We ran PBE+U on Ag5CoO4 (Pmn21) and found that its formation energy is -0.5 eV per atom.
When Hf₂Au (I4/mmm, tetragonal) (+3% biaxial strain in the (001) plane) is calculated with PBE, the near-Fermi-level density of states (DOS, window half-width ≈ 0.2 eV) is 0.485 states/eV per atom, the average vF is 3.899 10⁵ m/s, the total energy per atom referenced to zero strain is 16.22 meV per atom and the average of the two in-plane principal stresses (tension taken as positive) is 4.049 GPa.
When VNbCN (P6̄m2, hexagonal) is calculated with r2SCAN, the formation energy is -0.8 eV per atom.
We ran LDA on K4ZnBiAs (R3m) (+0.5% biaxial strain in the (10-10) plane) and found that its theoretical direct gap Eg,dir is 0.375 eV.
When Li₂SnMoO₆ (R3̄, rhombohedral) (-1.5% biaxial strain in the (0001) plane) is calculated with LDA, the out-of-plane strain ε⊥ for the (0001) orientation is 1.350 %.
Experimentally, Ga2O3 (C2/m) has a volume of 10.44 Å³/atom (273 K, diffraction). We ran PET-OMAD-S (machine-learned potential) on β-Ga₂O₃ (C2/m, monoclinic) and found that its V/N is 11 Å³/atom.
When ordered Ge₀.₅Si₀.₅O₂ (P2₁, monoclinic) is calculated with r2SCAN, the theoretical direct gap Eg,dir is 4.873 eV.
We ran LDA on KZnCO₃F (P6̄m2, hexagonal) (remark: doubtful) and found that its reciprocal of the direction-averaged inverse hole effective mass is 2.345 m_e.
We ran PET-OMAD-S+D3(BJ) (machine-learned potential) on CuInBr₄ (P2/m, monoclinic) (remark: without LO-TO splitting) and found that its maximum zone-center phonon frequency (no LO-TO splitting) is 206 cm-1.
When Sn2Ge2SeS2Te (P1) is calculated with MACE-MPA-0 (machine-learned potential), the V/N is 27 Å³/atom.
We ran PET-MAD-S 1.6 (machine-learned potential) on InBAsSb (Pmm2, orthorhombic) (-0.5% biaxial strain in the (001) plane) (remark: doubtful: it relaxed to a cell whose proportions differ from the given one's by over 8%) and found that its V/N is 22 Å³/atom.
We ran revPBE on AuScO2 (P63/mmc) (+1.5% biaxial strain in the (0001) plane) and found that its electron band mass is 0.62 m_e.
In the lab, CaTiO3 (Pnma) shows a band gap of 3.6 eV (approximate). We ran GW (G₀W₀@PBE) on cubic perovskite CaTiO₃ and found that its theoretical band gap is 3.4 eV.
When BaPtSb (P6̄m2, hexagonal) is calculated with r2SCAN, the near-Fermi-level density of states (DOS, window half-width ≈ 0.2 eV) is 0.620 states/eV per atom.
We ran HSE06 on Ba₂TiO₄ (I4/mmm, tetragonal) (on the lattice of Ba2HfO4) and found that its theoretical band gap is 3.1 eV.
We ran GFN1-xTB (tight binding) on ordered PbS₀.₂₅Se₀.₂₅Te₀.₅ (Pmm2, orthorhombic) (-0.8% biaxial strain in the (001) plane) and found that its V/N is 27 Å³/atom.
In the lab, MgSe (zinc blende, F-43m) shows a band gap of 4.05 eV (300 K). When wurtzite MgSe (P6₃mc, hexagonal) is calculated with LDA, the theoretical direct gap Eg,dir is 2.286 eV.
We ran r2SCAN on SrRuO₃ (Imma, orthorhombic) (remark: doubtful: it includes the strain energy of another functional's geometry) and found that its formation energy is -2.1 eV per atom.
We ran PBE on ordered AlP₀.₅As₀.₂₅Sb₀.₂₅ (P4̄2m, tetragonal) (remark: doubtful) and found that its ε(0) is 12.
We ran PBE on K₂NaCl₃ (P3̄m1, trigonal) (+2.4% biaxial strain in the (0001) plane) and found that its average of the two in-plane principal stresses (tension taken as positive) is 0.672 GPa.
We ran SevenNet-0 (machine-learned potential) on hcp Cu (remark: without LO-TO splitting) and found that its maximum zone-center phonon frequency (no LO-TO splitting) is 237 cm-1.
When In₂GaPAs₂ (Imm2, orthorhombic) is calculated with PBE, the longest As bond length in the first coordination shell is 2.651 Å.
Experiment gives unstrained SiO2 (P42/mnm) an optical gap of 8.75 eV (single crystal, 290 K, optical absorption threshold). We ran HSE06@PBE on beta-tridymite SiO2 (P63/mmc) (+4.5% shear strain between [1-100] and [11-20]) and found that its theoretical direct gap Eg,dir is 7.083 eV.
When PbBi (P4/mmm, tetragonal) (on the lattice of NaBi) is calculated with PBE, the near-Fermi-level density of states (DOS, window half-width ≈ 0.2 eV) is 0.515 states/eV per atom.
When ordered AlP₀.₅As₀.₅ (R3m, rhombohedral) (on the lattice of Ga2PAs) is calculated with PBE (remark: without LO-TO splitting), the maximum zone-center phonon frequency (no LO-TO splitting) is 406 cm-1.
We ran MACE-MPA-0 (machine-learned potential) on W₃GeSi₅ (Imm2, orthorhombic) and found that its V/N is 14 Å³/atom.
When InScN2 (R3m) is calculated with PBEsol (remark: without LO-TO splitting), the maximum zone-center phonon frequency (no LO-TO splitting) is 587 cm-1.
We ran LDA on Na₂SnCPO₇ (P2₁/m, monoclinic) (remark: doubtful: it includes the strain energy of another functional's geometry) and found that its formation energy is -2.1 eV per atom.
We ran LAK on NaFeSn₂O₆ (C2/c, monoclinic) (remark: not the ground state; doubtful: it includes the strain energy of another functional's geometry) and found that its formation energy is -1.9 eV per atom.
We ran MACE-MPA-0 (machine-learned potential) on Mg₃Zn₄O₇ (Cm, monoclinic) (Cm order with 48% unlike pairs) and found that its V/N is 12 Å³/atom.
We ran HSE06 on double perovskite Ba₂ScNbO₆ (Fm3̄m, cubic) and found that its theoretical direct gap Eg,dir is 4.133 eV.
When ordered W₀.₅Mo₀.₅SSe (P3m1, trigonal) (+2% uniaxial strain along [11-20]) is calculated with PBE+D3(BJ), the V/N is 19 Å³/atom.